DFT results

ordered Hf0.75Zr0.25S2 (P-4m2, no. 115), on the lattice of Hf3TiS8 by PBE -> calculated band gap 0.68 eV
Zn4SSeTe2 (Cm) by PBEsol -> volume 24.3 Å³/atom
CoNi2Si6 (Immm) by LDA -> density of states at the Fermi level 0.141 states/eV per atom
intermetallic Li2LaCd (Fm-3m, no. 225) by RPBE+D3 -> volume 24.2 Å³/atom
lithium cadmium oxide Li6CdO4 (P4_2/nmc, no. 137) by PBE -> static permittivity 19.6
GeSi3O8 (C2) by HSE06 -> calculated band gap 6.56 eV
YPb3 (Pm-3m) by optB88-vdW -> Poisson's ratio (Hill average) 0.408
lithium peroxide (P4_2/mmc, no. 131) by MACE-MPA-0 (machine-learned potential) -> volume 11.3 Å³/atom; vs observed: LiO (P63/mmc): volume = 8.37 Å³/atom (diffraction)
MgLa2TiO6 (R-3) by PBEsol -> volume 12.0 Å³/atom; vs observed: MgLa2TiO6 (P21/c): volume = 12.10 Å³/atom (diffraction)
hexagonal Gd2O3 (P-3m1) by rigid-ion Morse (force field) -> volume 14.9 Å³/atom; vs observed: Gd2O3 (Ia-3): volume = 15.80 Å³/atom (293 K, diffraction)
In2GaSe3, sheet, +0.5% uniaxial strain along a shortest lattice vector by WC -> mean electron mass 0.17 m_e
In8NAs4Sb3 (P3m1, no. 156) by PBEsol -> density of states within about 0.4 eV of the Fermi level 0.117 states/eV per atom
tantalum nickel silicide TaNiSi (F-43m, no. 216) by LAK -> energy of formation -0.25 eV/atom
intermetallic Mo4RuCo (R-3m, no. 166), at 1.5 GPa by PBEsol -> density of states within about 0.2 eV of the Fermi level 1.361 states/eV per atom
vanadium platinum silicide VPtSi (F-43m, no. 216), on the lattice of VNiSi by MACE-MPA-0 (machine-learned potential) -> shear modulus (Hill average) 28.66 GPa, Young's modulus (Hill average) 83.86 GPa, elastic constant C11 409.5 GPa, elastic constant C12 363.0 GPa, elastic constant C44 32.95 GPa, Poisson's ratio (Hill average) 0.463
intermetallic BaMg4La (F-43m, no. 216) by PBE -> calculated band gap 0.00 eV
barium zirconium tin oxide Ba2ZrSnO6 (P4/mmm, no. 123) by HSE06@PBE -> calculated band gap 3.94 eV; vs observed: BaZr0.5Sn0.5O3 (alloy, Pm-3m): band gap = 4.2 eV (UV-vis diffuse reflectance at room temperature)
ordered Cd0.5Zn0.5Te (P3m1, no. 156) by GW (G₀W₀@PBE) -> calculated smallest direct gap 1.602 eV
defect chalcopyrite mercury gallium selenide (I-4, no. 82), +1% biaxial strain in the (001) plane by PBEsol -> mean electron mass 0.10 m_e
ordered W0.5Mo0.5STe (P-6m2, no. 187), +1% uniaxial strain along [0001] by LDA -> volume 20.2 Å³/atom
intermetallic CoCu2Al3 (Fmm2, no. 42), at 10 GPa by CHGNet 0.3.0 (machine-learned potential) (remark: doubtful: it relaxed to a cell whose proportions differ from the given one's by over 8%) -> volume 12.7 Å³/atom
ZrNb4C2N3 (R-3m, no. 166) by PET-MAD-S 1.6 (machine-learned potential) (remark: without LO-TO splitting) -> top optical phonon 603 cm-1
intermetallic Ta2Cu (P4/mmm, no. 123) by SevenNet-l3i5 (machine-learned potential) (remark: doubtful: it relaxed to a cell whose proportions differ from the given one's by over 8%; without LO-TO splitting) -> top optical phonon 221 cm-1
zinc chromium germanide Zn2CrGe2 (Imm2, no. 44) by PBEsol -> calculated band gap 0.00 eV